Calculated properties

Bi3InS6 (space group R3m, #160) by rev-vdW-DF2 → volume 25.1 Å³/atom
Sn8TeO7 (space group Cm, #8) by rev-vdW-DF2 → volume 23.2 Å³/atom
Hg2SeTe (space group P-4m2), P-4m2 order with 67% unlike pairs by Stillinger-Weber (force field) → volume 30.8 Å³/atom
CdF2 (space group Pnma, #62), +1% biaxial strain in the (010) plane by r2SCAN meta-GGA → volume 12.2 Å³/atom; vs expt.: unstrained CdF2 (Fm-3m): volume 13.03 Å³/atom (diffraction)
Al3SbAs2 (space group P-3m1), P-3m1 order with 17% unlike pairs by r2SCAN meta-GGA → volume 20.0 Å³/atom
Ag3Mn3VS8 (space group R-3m, #166), -0.75% biaxial strain in the (0001) plane by HISS → volume 18.9 Å³/atom
BaPbSnBiO6 (space group F-43m, #216) by r2SCAN meta-GGA → volume 15.2 Å³/atom
BaAu2 (space group Cmmm, #65) by PET-OMat-S (machine-learned potential) → volume 29.4 Å³/atom; vs expt.: BaAu2 (P6/mmm): volume 27.44 Å³/atom (diffraction)